formula & space group & case & expt. & functional & average volume per atom [Å3/atom] \\
\hline
Zn4P2IBr & P3m1 & 2/2 superlattice & - & PET-OMat-S+D3(BJ) (machine-learned potential) & 24.3 \\
Th2N2BrCl & P4mm & 1 + 1 superlattice & - & PET-MAD-S 1.6 (machine-learned potential) & 20.6 \\
TaTiNb2C2 & P3m1 & 1/1 superlattice & - & PET-OMat-S (machine-learned potential) & 13.9 \\
ordered Al0.5Ga0.5N & P3m1 & 3/3 superlattice & - & DFT (PBEsol) & 10.9 \\
Mg2CdP2 & P-4m2 & - & - & PBE+D3 & 20.0 \\
Y2AlGaN4 & P3m1 & 1/1 superlattice & - & DFT (PBEsol) & 14.4 \\
Fe2CoPt3Ni2 & Pmm2 & - & - & SevenNet-0 (machine-learned potential) & 12.9 \\
Y2TaNbO8 & P2 & 1/1 superlattice & - & DFT (PBEsol) & 12.1 \\
K2PtSeS & Pmmm & 1/1 superlattice & - & DFT-LDA & 23.9 \\
EuSrAg2As2 & P-3m1 & - & - & PET-OMat-S (machine-learned potential) & 24.8 \\
Cd3ZnTeSSe2 & Pm & 2/2 superlattice & - & DFT (PBEsol) & 26.9 \\
Cd2ZnS3 & P3m1 & - & - & PET-OMAD-S (machine-learned potential) & 22.8 \\
ZnCdSeTe & P3m1 & 3/3 superlattice & - & DFT (PBEsol) & 27.9 \\
Sn2S2SeTe & Pm & - & - & DFT (PBEsol) & 25.6 \\
ordered In0.5Ga0.5N & P3m1 & - & - & MACE-MPA-0+D3(BJ) (machine-learned potential) & 13.5 \\
TiW2VC2 & Pm & - & - & r2SCAN meta-GGA & 12.1 \\
ZrTiSi2 & Pmn21 & - & - & PET-MAD-S 1.6 (machine-learned potential) & 16.3 \\
CsRbCu2S4 & Amm2 & 3/3 superlattice & - & PET-OMAD-S (machine-learned potential) & 32.4 \\
Li2InAs & P4/mmm & - & - & PBE+D3 & 17.2 \\
CaLa & P4/mmm & 1/1 superlattice & - & PET-MAD-S 1.6 (machine-learned potential) & 38.9 \\
wurtzite CdSe & P63mc & - & volume 28.05 Å³/atom (diffraction) & optB88-vdW & 29.1 \\
Tl2Ga2SSe3 & P3m1 & - & - & PBE+D3(BJ) & 26.6 \\
FeMo & P4/mmm & 3/3 superlattice & - & DFT (PBE) & 13.7 \\
PtAu & P4/mmm & 1 + 1 superlattice & - & PET-OMAD-S (machine-learned potential) & 15.9 \\
Cs2LiBi & Cmcm & - & - & DFT (PBE) & 47.1 \\
Al4P3N & Amm2 & - & - & GFN1-xTB (tight binding) & 19.4 \\
cubic perovskite SrTaO3 & Pm-3m & - & - & DFT (PBEsol) & 13.0 \\
HfTiTaNbN4 & P2 & 2/2 superlattice & - & SevenNet-0 (machine-learned potential) & 10.8 \\
ordered ZrS0.5Se1.5 & P3m1 & - & - & SevenNet-l3i5+D3(BJ) (machine-learned potential) & 24.0 \\
ScVAl2Sb2 & F222 & - & - & MACE-MPA-0 (machine-learned potential) & 19.7 \\
W2SSe3 & P3m1 & - & - & DFT-LDA & 19.0 \\
zinc-blende GaSb & F-43m & - & - & PET-MAD-S 1.6 (machine-learned potential) & 28.9 \\